r2SCAN run on Ba2SrAu (Pmmn) finished: average volume per atom = 48.1 Å³ per atom
MACE-MPA-0 (machine-learned potential) run on LiAgCrO4 (I-4) finished: average volume per atom = 15.6 Å³ per atom
CHGNet 0.3.0 (machine-learned potential) run on BaCu2O2 (I41/amd) finished: average volume per atom = 16.9 Å³ per atom; vs measured: volume = 16.48 Å³/atom (diffraction)
mBEEF run on Ca2LiGe3Al4 (P-4m2) finished: average volume per atom = 20.1 Å³ per atom